Simulation summary

Ba2NiTe3O12 in #166 by r2SCAN+U → cell volume per atom 14.4 Å³/atom
Sb6O7(SO4)2 in #37 by DFT (r2SCAN) → cell volume per atom 14.8 Å³/atom [observed: volume 14.51 Å³/atom (296 K, diffraction)]
Bi2TeS2 in #160 by r2SCAN+rVV10 → cell volume per atom 28.8 Å³/atom
ZnMnGa4S8 (zinc manganese gallium sulfide) in #81 by DFT (r2SCAN) → cell volume per atom 21.4 Å³/atom
BeCN2 in #119 by DFT (r2SCAN) → cell volume per atom 9.4 Å³/atom
LiBaBO3 in #14 by DFT (r2SCAN) → cell volume per atom 12.6 Å³/atom [observed: volume 12.03 Å³/atom (diffraction)]
BaSrMgAsP in #36 by r2SCAN+rVV10 → cell volume per atom 29.3 Å³/atom
TlCr3S5 (thallium chromium sulfide) in #12 by DFT (r2SCAN) → cell volume per atom 19.2 Å³/atom
La3CdAlS7 in P63 by DFT (r2SCAN) → cell volume per atom 23.6 Å³/atom
Sr2YPtO6 (strontium yttrium platinum oxide) in #14 by DFT (r2SCAN) → cell volume per atom 13.8 Å³/atom
FeSiP3O11 in #167 by r2SCAN+U → cell volume per atom 12.3 Å³/atom [observed: volume 12.10 Å³/atom (diffraction)]
Sr2GeTe2S2 in #11 by r2SCAN+rVV10 → cell volume per atom 28.7 Å³/atom
Ba2Cu2US5 (barium copper uranium sulfide) in #12 by DFT (r2SCAN) → cell volume per atom 23.5 Å³/atom
SrCo6O11 in P63/mmc by r2SCAN+U → cell volume per atom 9.6 Å³/atom
BaLaCuTe2Se in #63 by r2SCAN+rVV10 → cell volume per atom 30.7 Å³/atom
SmTiO3Cl in C2/m by DFT (r2SCAN) → cell volume per atom 15.5 Å³/atom [observed: volume 15.44 Å³/atom (diffraction)]
AlSe (aluminum selenide) in #194 by r2SCAN+rVV10 → cell volume per atom 25.0 Å³/atom
Nd-Tl compound NdTl in #221 by DFT (r2SCAN) → cell volume per atom 29.3 Å³/atom [observed: volume 28.49 Å³/atom (diffraction)]
Bi2Mg4O9 in P-3c1 by DFT (r2SCAN) → cell volume per atom 11.5 Å³/atom
Sr2NH in #166 by DFT (r2SCAN) → cell volume per atom 19.8 Å³/atom
FeOTe in #51 by r2SCAN+rVV10 → cell volume per atom 16.7 Å³/atom
Sr2ZnIrO6 in I4/m by DFT (r2SCAN) → cell volume per atom 12.3 Å³/atom
ordered ZnTe0.8S0.2 in #44 by r2SCAN+rVV10 → cell volume per atom 26.2 Å³/atom
CaZrO3 in R-3 by DFT (r2SCAN) → cell volume per atom 13.7 Å³/atom [observed: CaZrO3 (Pm-3m): volume 12.99 Å³/atom (diffraction)]
perovskite NaUO3 by r2SCAN+U → cell volume per atom 14.1 Å³/atom [observed: volume 14.11 Å³/atom (diffraction)]
BaSiSe3 in #12 by r2SCAN+rVV10 → cell volume per atom 28.3 Å³/atom
SrNi2Fe(PO4)3 in #74 by r2SCAN+U → cell volume per atom 11.7 Å³/atom
KLi3PbO4 in P-1 by DFT (r2SCAN) → cell volume per atom 12.3 Å³/atom [observed: volume 12.34 Å³/atom (diffraction)]
L12 TiCo3 in Pm-3m by DFT (r2SCAN) → cell volume per atom 11.5 Å³/atom [observed: volume 11.80 Å³/atom (diffraction)]
CaSO4 in P6422 by DFT (r2SCAN) → cell volume per atom 14.8 Å³/atom [observed: volume 14.73 Å³/atom (diffraction)]
La2TiTaN5 (lanthanum titanium tantalum nitride) in #36 by DFT (r2SCAN) → cell volume per atom 13.8 Å³/atom
NH4FePO4·H2O in #7 by r2SCAN+U+rVV10 → cell volume per atom 8.4 Å³/atom